formula, space group, theory, remark, formation energy from the elements [eV/atom], experiment
NbGeO4, Cmmm, DFT-PBEsol, -, -2.2, -
AgAlSnSe4 (silver aluminum tin selenide), No. 82, PBEsol+D3, doubtful: it includes the strain energy of another functional's geometry, -0.4, -
MnPdTe (manganese palladium telluride), No. 160, DFT-PBEsol, -, -0.1, -
Sc3ZrIr2Rh2 intermetallic, No. 99, DFT (r2SCAN), -, -1.1, -
YMnCuAs2, I-4m2, SevenNet-0 (machine-learned potential), not the ground state, -0.6, -
BaZnGa2Ge (barium zinc gallium germanide), No. 5, DFT-PBEsol, -, -0.4, -
Cu2NiSn intermetallic, No. 123, RPA@PBEsol, doubtful: it includes the strain energy of another functional's geometry, -0.1, "Cu2NiSn (alloy, Fm-3m): formation enthalpy -56.39 kJ/mol (298 K, tin solution drop calorimetry)"
FeSnAl intermetallic, No. 107, RPA@PBEsol, doubtful: it includes the strain energy of another functional's geometry, 0.0, -
Ba2Cu3O5 (barium copper oxide), No. 65, DFT-PBEsol, -, -1.5, -
K3AsP2, C2/c, SCAN, doubtful: it includes the strain energy of another functional's geometry, -0.4, -
Al1 Ga2 P1 S3, No. 8, TM, -, -0.7, -
Nb3 S2 Te4, No. 156, r2SCAN+rVV10, -, -0.7, -
Ag2 Ba1 Pb1 S1 Se3, No. 8, SCAN, doubtful: it includes the strain energy of another functional's geometry, -0.7, -
BiNi8CuSn2 intermetallic, No. 156, SCAN+rVV10, doubtful: it includes the strain energy of another functional's geometry, 0.1, -
CaCd3Se2Te2, P3m1, hybrid DFT (HSE06), -, -0.9, -
Sr2SnTe3 (strontium tin telluride), No. 164, SCAN, doubtful: it includes the strain energy of another functional's geometry, -1.3, -